[DFT-PBEsol] CuGaTe2 (P4/mmm): formation energy = -0.1 eV atom⁻¹ [expt.: CuGaTe2 (I-42d): formation enthalpy = -168.2 kJ/mol]
[GFN1-xTB (tight binding)] CSi7 (Amm2, orthorhombic), +1% uniaxial deformation along [010]: density of states within about 0.2 eV of the Fermi energy = 0.134 states/eV per atom, E_strained − E_unstrained = 0.863 meV atom⁻¹, uniaxial stress (tension positive) = 1.411 GPa
[PBE+D3(BJ)+U] Sn5CdO6, two-dimensional crystal, lattice fixed to that of MgSn5O6 (remark: doubtful): valence band maximum below the vacuum level = 4.9 eV
[PET-OMat-S (machine-learned potential)] Si3Sb4 (P63/m) (remark: without LO-TO splitting): highest optical phonon frequency at Γ = 320 cm⁻¹
[WC] V2MoRu (Fm-3m) (remark: doubtful): Fermi-surface average of vF = 3.060 10⁵ m/s
[DFT-r2SCAN] Pb2SnSb2Te6 (R3m, rhombohedral) (remark: doubtful: it includes the strain energy of another functional's geometry): formation energy = -0.2 eV atom⁻¹
[DFT-PBE] TiAl (P-6m2), +3% biaxial strain in the (0001) plane: volume = 17 Å3/atom
[DFT-PBE] willemite-II silicon nitride, (111) in-plane biaxial strain of -1% (remark: doubtful): hole effective mass (harmonic mean over directions) = 1.329 mₑ, E_strained − E_unstrained = 3.810 meV atom⁻¹
[DFT-r2SCAN] wurtzite boron phosphide (P6_3mc, hexagonal), under biaxial strain of +1% in the (0001) plane, other dimensions fixed (remark: without LO-TO splitting): highest optical phonon frequency at Γ = 799 cm⁻¹ [expt.: unstrained BP (zinc blende, F-43m): highest zone-centre phonon = 794 cm⁻¹ (300 K, Raman scattering)]
[rev-vdW-DF2] Bi2Ru (Pnnm, orthorhombic): compression modulus = 91 GPa
[DFT-PBEsol] Co2DySi2 (I4/mmm, tetragonal): volume = 14 Å3/atom [expt.: volume = 14.71 Å³/atom (diffraction)]
[PET-OMat-S (machine-learned potential)] Cd3Ni3Te4 (Pm, monoclinic): softest optical mode frequency at q = 0 (negative if unstable) = 34.06 cm⁻¹
[GFN1-xTB (tight binding)] SnSi2 (Cm, monoclinic): volume = 25 Å3/atom
[SevenNet-l3i5 (machine-learned potential)] GeTi2O6 (C222): volume = 19 Å3/atom
[GW (G0W0 from PBE)] aluminum antimonide: theoretical energy band gap = 1.7 eV [expt.: band gap = 1.63 eV (300 K)]
[DFT-PBEsol] Ru2HfN3 (P-3m1, trigonal): mass density = 11.69 g/cm³, nearest-neighbor distance averaged over all atoms = 2.140 Å, lattice parameter a = 3.237 Å, c lattice constant = 6.615 Å, average of the 6 shortest interatomic distances from the Ru site = 2.138 Å
[DFT-PBE] AlInCu2O4 (C2/m, monoclinic), +0.5% uniaxial deformation along [100]: volume = 12 Å3/atom
[GW (G0W0 from PBE)] Li3As (P63/mmc), on the lattice of Li3Sb: theoretical lowest direct bandgap = 1.625 eV
[DFT-PBE] Ga4AlP5 (Imm2), -3.6% biaxial strain in the (001) plane: lattice parameter a = 3.755 Å, unit-cell parameter b = 18.77 Å, c lattice constant = 5.670 Å, mass density = 3.830 g/cm³, nearest-neighbor distance averaged over all atoms = 2.350 Å, d_min(Al–first shell) = 2.350 Å
[DFT (LDA)] GeSiO4 (Cmmm, orthorhombic) (remark: without LO-TO splitting): highest optical phonon frequency at Γ = 893 cm⁻¹
[MACE-MPA-0 (machine-learned potential)] CdIn4As4Se (R3m): volume = 30 Å3/atom
[SCAN] Sn4PbSe5 (I4/mmm, tetragonal), +2.25% uniaxial deformation along [100]: E_strained − E_unstrained = 2.038 meV atom⁻¹, uniaxial stress (tension positive) = 1.113 GPa
[DFT-r2SCAN] HgAc4LiGe2 (R-3m, rhombohedral), +2% uniaxial deformation along [0001]: density of states within about 0.2 eV of the Fermi energy = 0.859 states/eV per atom
[DFT-r2SCAN] europium selenide (Fm-3m, cubic) (remark: doubtful): density of states within about 0.2 eV of the Fermi energy = 0.559 states/eV per atom, DOS spin polarization near EF = 83.53 %